Computed values

According to PBE, Ga2Sb3P3As2 (Imm2, #44) has a ρ of 4.763 g cm⁻³, an average nearest-neighbor distance ⟨d_NN⟩ of 2.490 Å, a lattice constant a of 3.874 Å, a length of lattice vector b of 25.95 Å, a c of 5.184 Å and an average nearest-neighbor distance at the 4-coordinate Sb site of 2.829 Å.
At the r²SCAN level, hafnium zirconium vanadium oxide (HfZr2VO8) (Amm2, #38) shows a ρ of 6.888 g cm⁻³, an average nearest-neighbor distance ⟨d_NN⟩ of 1.989 Å, a lattice constant a of 3.524 Å, a length of lattice vector b of 7.080 Å, a c of 10.43 Å and an average nearest-neighbor distance at the 4-coordinate V site of 1.947 Å.
At the PBEsol level, Ga6Al2SbAs7 (P3m1, #156) shows a ρ of 4.940 g cm⁻³, an average nearest-neighbor distance ⟨d_NN⟩ of 2.468 Å, a lattice constant a of 4.038 Å, a c of 26.63 Å and an average nearest-neighbor distance at the 4-coordinate Sb site of 2.593 Å.
At the LDA level, strontium hafnium zirconium oxide (Sr2HfZrO6) (I4/m, #87) shows a ρ of 6.795 g cm⁻³, an average nearest-neighbor distance ⟨d_NN⟩ of 2.155 Å, a lattice constant a of 5.666 Å, a c of 8.237 Å and an average nearest-neighbor distance at the 6-coordinate Zr site of 2.069 Å.
At the PBEsol level, potassium silver tungsten chloride (KAgWCl6) (F-43m, #216) shows a ρ of 4.217 g cm⁻³, an average nearest-neighbor distance ⟨d_NN⟩ of 2.561 Å, a lattice constant a of 9.495 Å and an average nearest-neighbor distance at the 12-coordinate Ag site of 3.357 Å.
According to r²SCAN, SnO2 (P6222) has a ρ of 3.652 g cm⁻³, an average nearest-neighbor distance ⟨d_NN⟩ of 1.928 Å, a lattice constant a of 5.998 Å, a c of 6.599 Å and an average nearest-neighbor distance at the 4-coordinate Sn site of 1.928 Å. Experiment gives SnO2 (tetragonal, P42/mnm) a density of 6950 kg/m³ (293 K).
According to PBE, α-quartz SiO2 (P3221) (at 5 GPa) has a ρ of 2.788 g cm⁻³, an average nearest-neighbor distance ⟨d_NN⟩ of 1.620 Å and a shortest distance between silicon and a neighbouring atom of 1.620 Å. Experimentally, SiO2 (α-quartz, P3121) at ambient pressure has a density of 2.7 g/cm³.
At the PBE level, cadmium mercury telluride (CdHgTe2) (P3m1, #156) shows a ρ of 6.442 g cm⁻³, an average nearest-neighbor distance ⟨d_NN⟩ of 2.873 Å, a lattice constant a of 4.690 Å, a c of 7.688 Å and an average nearest-neighbor distance at the 4-coordinate Hg site of 2.880 Å.
According to PBEsol, GaAlP2 (R3m) has a ρ of 3.246 g cm⁻³, an average nearest-neighbor distance ⟨d_NN⟩ of 2.361 Å, a lattice constant a of 3.857 Å, a c of 18.90 Å and an average nearest-neighbor distance at the 4-coordinate P site of 2.362 Å.
According to PBEsol, L12 MnNi3 has a ρ of 8.910 g cm⁻³, an average nearest-neighbor distance ⟨d_NN⟩ of 2.478 Å, a lattice constant a of 3.505 Å and an average nearest-neighbor distance at the 12-coordinate Mn site of 2.478 Å. As measured, it has a = 3.59 Å (L1_2).
At the PBE level, bismuth scandium aluminum oxide (Bi2ScAlO6) (P4/mmm, #123) shows a ρ of 7.941 g cm⁻³, an average nearest-neighbor distance ⟨d_NN⟩ of 2.082 Å, a lattice constant a of 3.968 Å, a c of 7.783 Å and an average nearest-neighbor distance at the 12-coordinate Bi site of 2.788 Å.
According to PBE, tungsten molybdenum nitride (WMoN) (R3m, #160) has a ρ of 13.34 g cm⁻³, an average nearest-neighbor distance ⟨d_NN⟩ of 2.163 Å, a lattice constant a of 2.899 Å, a c of 15.07 Å and an average nearest-neighbor distance at the 3-coordinate W site of 2.162 Å.
According to PBE, zinc-blende VN (F-43m, #216) has a ρ of 4.879 g cm⁻³, an average nearest-neighbor distance ⟨d_NN⟩ of 1.929 Å, a lattice constant a of 4.455 Å and a shortest distance between vanadium and a neighbouring atom of 1.929 Å. As measured, VN (rock-salt (B1), Fm-3m) has a density of 6.13 g/cm³ (theoretical density from lattice constant).
According to PBEsol, magnesium zinc telluride (MgZnTe2) (P3m1, #156) has a ρ of 4.673 g cm⁻³, an average nearest-neighbor distance ⟨d_NN⟩ of 2.672 Å, a lattice constant a of 4.401 Å, a c of 7.305 Å and an average nearest-neighbor distance at the 4-coordinate Te site of 2.711 Å.
According to PBE, Sn2GeC2 (R3m) has a ρ of 6.311 g cm⁻³, an average nearest-neighbor distance ⟨d_NN⟩ of 2.104 Å, a lattice constant a of 3.138 Å, a c of 61.85 Å and an average nearest-neighbor distance at the 4-coordinate C site of 1.976 Å.
According to PBE, half-Heusler ScNiSb (F-43m, #216) has a ρ of 6.531 g cm⁻³, an average nearest-neighbor distance ⟨d_NN⟩ of 2.650 Å, a lattice constant a of 6.120 Å and an average nearest-neighbor distance at the 4-coordinate Sc site of 2.650 Å. Experimentally, it has a = 6.07 Å (X-ray diffraction).
According to PBE, IrCu intermetallic (P4/mmm, #123) has a ρ of 15.80 g cm⁻³, an average nearest-neighbor distance ⟨d_NN⟩ of 2.663 Å, a lattice constant a of 2.679 Å, a c of 3.745 Å and an average nearest-neighbor distance at the 12-coordinate Ir site of 2.669 Å.
According to PBE, Ag2SnPbI6 (P4/m) has a ρ of 4.954 g cm⁻³, an average nearest-neighbor distance ⟨d_NN⟩ of 3.179 Å, a lattice constant a of 8.560 Å, a c of 5.961 Å and an average nearest-neighbor distance at the 4-coordinate Ag site of 3.523 Å.
According to PBE, magnesium lanthanum tantalum oxide (Mg2LaTaO6) (C2/m, #12) has a ρ of 5.591 g cm⁻³, an average nearest-neighbor distance ⟨d_NN⟩ of 2.025 Å, a lattice constant a of 10.99 Å, a length of lattice vector b of 5.413 Å, a c of 5.250 Å and a ∠(a, c) of the conventional cell of 117.9 °.
According to PBEsol, scandium ruthenium phosphide (ScRuP) (P-62m, #189) has a ρ of 6.718 g cm⁻³, an average nearest-neighbor distance ⟨d_NN⟩ of 2.509 Å, a lattice constant a of 6.488 Å, a c of 3.600 Å and an average nearest-neighbor distance at the 12-coordinate Ru site of 2.732 Å.
At the PBEsol level, B2 RbI (+1% biaxial strain in the (001) plane) shows a ρ of 4.208 g cm⁻³, an average nearest-neighbor distance ⟨d_NN⟩ of 3.790 Å, a min. Rb–1NN distance of 3.790 Å, a maximum distance from Rb to its first-shell neighbors of 3.790 Å and a strain perpendicular to the (001) plane of -0.350 %. Experiment gives unstrained RbI (Fm-3m) a density of 3.6 g/cm³.
According to rev-vdW-DF2, SiMoN2Br4 (Amm2, #38) has a ρ of 3.162 g cm⁻³, an average nearest-neighbor distance ⟨d_NN⟩ of 2.014 Å, a lattice constant a of 5.675 Å, a length of lattice vector b of 12.28 Å, a c of 7.110 Å and a mean first-shell distance at the Br site of 2.305 Å.
According to PBE, CaAgIn10 intermetallic (P6/mmm, #191) has a ρ of 6.053 g cm⁻³, an average nearest-neighbor distance ⟨d_NN⟩ of 3.193 Å, a lattice constant a of 6.032 Å, a c of 11.29 Å and an average nearest-neighbor distance at the 6-coordinate Ag site of 3.483 Å.
At the PBE level, FeLi3 intermetallic (Pm-3m, #221) shows a ρ of 2.080 g cm⁻³, an average nearest-neighbor distance ⟨d_NN⟩ of 2.787 Å, a lattice constant a of 3.941 Å and an average nearest-neighbor distance at the 12-coordinate Li site of 2.787 Å.